First-principles data

| compound | space group | case | functional | remark | magnetic moment [Bohr magnetons per atom] | experimental value |
|---|---|---|---|---|---|---|
| V3WO8 | P1 | - | DFT (PBE) | - | 0.42 | - |
| hexagonal MnMoP2 | P-6m2, No. 187 | external pressure of 3 GPa | hybrid DFT (HSE06) | - | 0.00 | - |
| rhombohedral Hf2ZrCr2N5 | R3m, No. 160 | ε_biax = +1.5% in the (0001) plane | TPSS | - | 0.48 | - |
| tetragonal Sr2RuNbO6 | I4/m, No. 87 | ε_biax = -1.6% in the (001) plane | DFT (PBE) | - | 0.10 | - |
| monoclinic Fe3P2O10 | C2/m, No. 12 | ε_[100] = +1%, uniaxial | DFT (PBE) | - | 0.79 | - |
| monoclinic Cr2AlBi | P21, No. 4 | - | DFT-LDA | - | 0.44 | - |
| LaCoNi2B | Imma | - | DFT (PBE) | - | 0.00 | - |
| tetragonal Ni2GaGe4 | P4/mbm, No. 127 | - | DFT (PBE) | - | 0.00 | - |
| Sc2Fe3CrSi4 | Pma2 | - | DFT (PBE) | - | 0.19 | - |
| rhombohedral Li2Cr3NbO8 | R-3m, No. 166 | keeping the Li2Ti3NbO8 lattice | revPBE | - | 0.64 | - |
| MnP-type FeP | Pnma | +1.5% biaxial strain in the (001) plane | DFT (PBEsol) | - | 0.00 | - |
| cubic TbH2 | Fm-3m, No. 225 | ε_biax = -1.5% in the (111) plane | LDA (VWN) | not the ground state | 1.97 | - |
| Cs4Cr2O5 | C2/c | - | PBE+U | - | 0.00 | - |
| tetragonal Ba2FeTaO6 | P4/mmm, No. 123 | ferromagnetic | DFT (PBE) | - | 0.43 | - |
| rhombohedral FeB2N3 | R32, No. 155 | ε_biax = -1.6% in the (0001) plane | rev-vdW-DF2 | - | 0.17 | - |
| monoclinic CuFeI4 | Cm, No. 8 | ε_biax = -4.5% in the (001) plane | DFT (PBE) | - | 0.66 | - |
| monoclinic MnPtNi2 | P2/m, No. 10 | - | DFT (PBE) | - | 1.29 | - |
| rhombohedral Mn2Pt2GaBi | R3m, No. 160 | ferromagnetic | DFT (PBEsol) | - | 1.29 | - |
| orthorhombic LiNbV2O8 | Pmmn, No. 59 | - | DFT (r2SCAN) | - | 0.00 | - |
| rhombohedral TiCrCo2Sb2 | R3m, No. 160 | ε_[11-20] = +1.5%, uniaxial | vdW-DF | - | 0.33 | - |
| hexagonal MoMnCdAl9 | P-6m2, No. 187 | - | PBE+rVV10L | - | 0.09 | - |
| tetragonal Fe4AsP | P4mm, No. 99 | - | DFT (PBEsol) | - | 0.00 | - |
| CrNbCSi | R3m | - | LAK | - | 0.51 | - |
| triclinic Mn2SbVO6 | P-1, No. 2 | - | DFT (r2SCAN) | - | 0.00 | - |
| Ti2CrAg2 | I4/mmm | at 7.5 GPa | DFT (PBE) | - | 0.76 | - |
| orthorhombic CrNbO4 | Cmmm, No. 65 | - | DFT (PBE) | - | 0.50 | - |
| trigonal Ce2YScO6 | P3m1, No. 156 | external pressure of 4 GPa | DFT (PBE) | - | 0.20 | - |
| tetragonal Ba2Fe2OS2F2 | I4/mmm, No. 139 | ε_[001] = -3.6%, uniaxial | DFT (PBEsol) | - | 0.84 | - |
| rhombohedral InFe3O6 | R3, No. 146 | ε_biax = +1.5% in the (0001) plane | DFT-LDA | - | 0.50 | - |
| L12 MnPt3 | - | spins antiparallel between neighbouring (111) planes | DFT (PBE) | - | 0.00 | MnPt3 (Cu3Au type, Pm-3m): saturation moment per atom = 1.01 μB (0 K, ordered state) |
| orthorhombic FeCoPdNi | Pmmm, No. 47 | ε_[010] = -1.5%, uniaxial | BLYP | - | 1.37 | unstrained Fe0.25Co0.25Ni0.25Pd0.25 (alloy, Fm-3m): saturation moment per atom = 1.458 μB (50 K, isothermal magnetization curve) |
| rhombohedral NaTi4BiO8 | R3m, No. 160 | - | LAK | - | 0.15 | - |